DFT results

When MgCdPI (P3m1) (+1% (0001) biaxial strain) is calculated with PBEsol+D3(BJ), the volume per atom is 28.9 Å^3/atom.
We ran DFT-LDA on TiV4Si3 (I4/mcm) (+2.4% (001) biaxial strain) and found that its strain energy per atom is 19.56 meV/atom and its ⟨σ∥⟩ (tension positive) is 10.03 GPa.
When YGa2N3 (P3m1) is calculated with MACE-MPA-0+D3(BJ) (machine-learned potential), the ΔEf is -0.79 eV per atom.
When SnMoS4 (P-6m2) (+1% (0001) biaxial strain) is calculated with PBE+D3(BJ), the lattice parameter along the a axis is 3.401 angstrom, the c lattice constant is 11.84 angstrom, the mass density is 4.801 g cm⁻³, the ⟨dNN⟩ is 2.511 angstrom, the shortest center-to-vertex distance in the Mo coordination polyhedron is 2.465 angstrom and the longest Mo–neighbour distance in the first coordination sphere is 2.465 angstrom.
We ran DFT (PBEsol) on B3P2As (Cm) and found that its ΔEf is -0.28 eV per atom.
When MnFe2Co4Ni5 (Pmmm) is calculated with r2SCAN+rVV10, the near-Fermi-level density of states (DOS, window half-width ≈ 0.4 eV) is 0.681 states/eV per atom, the spin polarization near EF is -54.71 % and the largest local magnetic moment (spin contribution) is 3.384 Bohr magnetons.
When rutile-type iron(II) fluoride is calculated with PET-OMat-S (machine-learned potential), the volume per atom is 12.8 Å^3/atom. In experiments on FeF2 (P42/mnm), the volume is 12.17 Å³/atom (diffraction).
We ran PET-OMAD-S+D3(BJ) (machine-learned potential) on 2H-tungsten diselenide (P6_3/mmc) (-3% (0001) biaxial strain) and found that its strain energy per atom is 28.59 meV/atom and its ⟨σ∥⟩ (tension positive) is -8.405 GPa.